First-principles data

Within PET-OMATPES (a learned potential that was trained on r2SCAN), at its own relaxed structure and not DFT's, Zn$_{2}$SiO$_{4}$ (zinc silicate) (R$\bar{3}$, no. 148) is found to have a volume of 12 Å3/atom. In experiments on it, the volume is 12.52 Å³/atom (diffraction). Within LDA, rock salt lithium fluoride is found to have an ε$_{∞}$ of 2.12. In experiments on it, the electronic permittivity is 1.92 (rocksalt, long-wavelength electronic). HoIr (Pm-3m) was studied in vdW-DF2 (remark: 4f moments left out), where its magnetic moment equals 0.0 Bohr magnetons per atom. Ru2Ge3 (P-4c2) was studied in r2SCAN+rVV10, where its energy of cohesion equals 5.45 eV per atom. A15 Nb3Ge (Pm-3n) was studied in r2SCANh, where its Debye temperature θ$_{D}$ equals 346 K. Measurements on it find a Debye temperature of 302 K (calorimetric, crystalline, low-temperature limit). Eu3S4 (I-43d) was studied in BLYP, where its local spin moment on Eu equals 6.46 μB. Na$_{2}$CdGe$_{2}$S$_{6}$ (Cc, no. 9) (at the r²SCAN equilibrium geometry) was studied in PBE0, where its computed band gap equals 4.1 eV. Within HSEsol, NdAlO$_{3}$ (neodymium aluminate) (R$\bar{3}$c, no. 167) is found to have a static k value of 22. Experimentally, NdAlO3 (R-3c) has a static permittivity of 22.3 (ceramic, at 10 GHz). Cs2CuCl4 (Pnma) was studied in revTPSS, where its volume equals 34 Å3/atom. Experiment gives it a volume of 32.88 Å³/atom (diffraction). gamma'-molybdenum monocarbide was studied in vdW-DF2, where its lattice parameter a equals 3.091 angstrom and its c-axis length equals 10.825 angstrom. Experiment gives it a = 2.932, c = 10.97 Å (γ', TiAs type, 298 K). Within PBE0, Zr$_{2}$Ga (I4/mcm, no. 140) is found to have a magnetic moment of 0.0 Bohr magnetons per atom. Within r2SCAN, cementite (iron carbide) (Pnma, no. 62) is found to have a magnetic moment of 1.7 Bohr magnetons per atom. In the lab, it shows a saturation moment per atom of 1.2 μB (cementite, 291 K, average per Fe atom at 18 C).